{"formula": "Ta4WRu3", "sg": "P4/mmm", "xc": "HISS+SOC", "calculated band gap Eg [eV]": 0.00}
{"formula": "MoV4", "sg": "I4/m", "xc": "WC", "calculated band gap Eg [eV]": 0.00}
{"formula": "LaVN2", "sg": "P4/mmm", "xc": "hybrid DFT (HSE06)", "calculated band gap Eg [eV]": 0.00}
{"formula": "Rb2K2ZnCdPbSn", "sg": "Cm", "case": "2/2 SL", "xc": "PBE0", "calculated band gap Eg [eV]": 1.13}
{"formula": "AgAuIn4", "sg": "P-6m2", "case": "3/3 SL", "xc": "HSE12s", "calculated band gap Eg [eV]": 0.00}
{"formula": "ZnCN2", "sg": "R-3m", "xc": "DFT-LDA", "calculated band gap Eg [eV]": 1.91, "expt.": "ZnCN2 (I-42d): band gap = 4.32 eV (indirect gap)"}
{"formula": "Zr2Co2Ni", "sg": "Immm", "xc": "DFT (r2SCAN)", "calculated band gap Eg [eV]": 0.00}
{"formula": "YGa2Sb", "sg": "P4/mmm", "xc": "hybrid DFT (HSE06)", "calculated band gap Eg [eV]": 0.00}